PET-OMat-S (machine-learned potential) gives Al6PAs5 in Pm (remark: without LO-TO splitting) a highest-frequency Γ mode without LO–TO splitting of 406 cm^-1.
LDA gives Mg₂AsI in R3m (+3% biaxial (0001) strain at constant perpendicular cell length) (remark: without LO-TO splitting) a highest-frequency Γ mode without LO–TO splitting of 339 cm^-1.
PBE+D3(BJ) predicts that GaAlAsSb in R3m (-1% biaxial strain in the (0001) plane) (remark: without LO-TO splitting) has a highest-frequency Γ mode without LO–TO splitting of 363 cm^-1.
PBE+D3(BJ) gives 3R-MoSe2 in R3m (-1.5% biaxial strain in the (0001) plane) (remark: without LO-TO splitting) a highest-frequency Γ mode without LO–TO splitting of 350 cm^-1. Experimentally, MoSe2 (bilayer, P63/mmc) has a highest zone-centre phonon of 354 cm⁻¹ (few layers, 2 layers, 4 K, near-resonant Raman).
PBEsol gives a sheet of SnS2 (+3% biaxial strain in its plane) (remark: without LO-TO splitting) a highest-frequency Γ mode without LO–TO splitting of 333 cm^-1.
MEAM (force field) gives AlN in F-43m (+2% biaxial strain in the (111) plane) (remark: without LO-TO splitting) a highest-frequency Γ mode without LO–TO splitting of 774 cm^-1. As measured, AlN (F-43m) has a highest zone-centre phonon of 646 cm⁻¹ (film, infrared spectroscopic ellipsometry).
LDA gives ordered In₀.₅Ga₀.₅N in P3m1 (ε_biax = -1.5% in the (0001) plane) (remark: without LO-TO splitting) a highest-frequency Γ mode without LO–TO splitting of 683 cm^-1.
MACE-MPA-0 (machine-learned potential) predicts that Au2In2SSe3 in C2 (remark: doubtful: it relaxed to a cell whose proportions differ from the given one's by over 8%; without LO-TO splitting) has a highest-frequency Γ mode without LO–TO splitting of 316 cm^-1.